Task: estimate the Stillinger-Weber (force field) result for rhombohedral ordered HgS0.2Se0.4Te0.4 [R3m].
Answer: atomic volume 29.6 Å3/atom

Task: estimate the DFT-PBEsol result for rhombohedral indium bismuthide [R-3m].
Answer: density of states at the Fermi level 0.563 states/eV per atom, Fermi-surface average of v_F 12.11 10⁵ m/s and energy relative to the F-43m phase 0.58 meV per atom

Q: What does DFT-PBEsol give for rhombohedral Sc4YN5 [R-3m] (under uniaxial strain of +1% in the [0001] direction)?
A: The a is 3.213 Å, the lattice parameter c is 39.81 Å, the density ρ is 4.742 g/cm³, the average distance from each atom to its closest neighbor is 2.271 Å, the shortest center-to-vertex distance in the Y coordination polyhedron is 2.361 Å and the distance from Y to its farthest first-shell neighbor is 2.361 Å.

Q: What does DFT-PBEsol give for monoclinic Nb2TaHfN4 [P2/m] (at 2.5 GPa)?
A: The N(E) within ~0.2 eV of E_F is 0.378 states/eV per atom.

Task: estimate the DFT-PBEsol result for rhombohedral NbHfCN [R3m] (-1.5% uniaxial deformation along [0001], cell otherwise fixed).
Answer: N(E) within ~0.2 eV of E_F 0.321 states/eV per atom, Fermi-surface average of v_F 6.934 10⁵ m/s, strain energy 4.020 meV per atom and uniaxial stress (tension positive) -7.549 GPa

Q: What does DFT-PBEsol give for rhombohedral HfZn2GeO6 [R3]?
A: The ΔE_f is -2.12 eV/atom.

Task: estimate the MACE-MPA-0 (machine-learned potential) result for monoclinic Ta3Zr2C5 [C2/m].
Answer: bulk modulus B 335 GPa

Q: What does DFT-PBEsol give for ScInSe3 [I-4m2] (-1.5% biaxial strain in the (001) plane)?
A: The strain energy is 4.188 meV per atom and the half-trace of the in-plane stress tensor (compression negative) is -1.749 GPa.

Task: estimate the PET-MAD-S 1.6 (machine-learned potential) result for monoclinic Al2Ga4InYN8 [Pm] (+2.4% uniaxial deformation along [100], cell otherwise fixed).
Answer: strain energy 6.300 meV per atom and uniaxial stress (tension positive) 6.752 GPa

Q: What does PET-OMat-S (machine-learned potential) give for hexagonal TaYLi [P63/mmc]?
A: The elastic stiffness c44 is 15.75 GPa.

Q: What does PBE+U give for VTiO3 [Pm-3m] (at 4 GPa)?
A: The magnetic moment is 0.60 μ_B/atom.

Q: What does DFT-PBEsol give for CsCl-type nickel titanium (at 7.5 GPa)?
A: The N(E) within ~0.2 eV of E_F is 1.319 states/eV per atom, the Fermi-surface average of v_F is 3.587 10⁵ m/s and the enthalpy relative to the P-6m2 phase is -261.3 meV per atom.

Q: What does DFT-PBEsol give for hexagonal NbHfP2 [P-6m2] (under uniaxial strain of -0.75% in the [1-100] direction)?
A: The a is 3.572 Å, the lattice parameter c is 11.98 Å, the density ρ is 8.324 g/cm³, the average distance from each atom to its closest neighbor is 2.510 Å, the shortest center-to-vertex distance in the P coordination polyhedron is 2.455 Å and the distance from P to its farthest first-shell neighbor is 2.651 Å.

Q: What does DFT-PBEsol give for orthorhombic ordered PtSi0.5Ge0.5 [Pmc21]?
A: The atomic volume is 15.5 Å3/atom.

Q: What does HSE06@PBE give for CdZn3Te4 [P3m1]?
A: The theoretical direct band gap is 1.526 eV.

Q: What does DFT-PBE give for rhombohedral GaSc2YN4 [R3m] (ordering with R3m symmetry, 20% of pairs unlike)?
A: The a is 3.248 Å, the lattice parameter c is 31.18 Å, the density ρ is 5.325 g/cm³ and the average distance from each atom to its closest neighbor is 2.259 Å.

Task: estimate the vdW-DF-C09 result for 27R-SiC [R3m] (remark: doubtful: it includes the strain energy of another functional's geometry).
Answer: ΔE_f -0.26 eV/atom
In experiments on SiC (cubic, beta, F-43m), the formation enthalpy is -65.3 kJ/mol (298.15 K).

Task: estimate the HSE06@PBE result for a freestanding sheet of antimony tritelluride.
Answer: conduction band minimum below the vacuum level 3.85 eV

Task: estimate the DFT-PBE result for tetragonal yttrium tantalate [P-4m2].
Answer: density ρ 7.952 g/cm³, average distance from each atom to its closest neighbor 2.105 Å, a 3.589 Å, lattice parameter c 5.412 Å and average nearest-neighbor distance at the 4-coordinate Y site 2.181 Å
When YTaO4 (phase not stated) is measured, the density is 7.5 g/cm³ (Nb-activated phosphor).

Task: estimate the DFT (LDA) result for YLaN2 [P4/mmm].
Answer: density ρ 6.670 g/cm³, average distance from each atom to its closest neighbor 2.515 Å, a 3.556 Å, lattice parameter c 5.036 Å and average nearest-neighbor distance at the 6-coordinate La site 2.516 Å

Q: What does PBE+D3(BJ) give for α-Bi2SeO5 [Aem2] (+1.6% biaxial strain parallel to (001))?
A: The distance from Se to its farthest first-shell neighbor is 1.750 Å and the strain along the (001) plane normal is -0.823 %.

Task: estimate the DFT-PBE result for tetragonal AlTa [P4/mmm].
Answer: N(E) within ~0.2 eV of E_F 0.379 states/eV per atom, Fermi-surface average of v_F 5.662 10⁵ m/s, elastic stiffness c11 345.7 GPa, elastic stiffness c12 35.44 GPa, elastic stiffness c13 110.2 GPa and elastic stiffness c33 221.2 GPa

Q: What does RPBE give for rocksalt zirconium mononitride [Fm-3m]?
A: The atomic volume is 12.3 Å3/atom.
Measurements on it find a volume of 11.99 Å³/atom (diffraction).

Task: estimate the RPBE+D3 result for SnMgO2 [P4mm] (at 8 GPa).
Answer: atomic volume 14.4 Å3/atom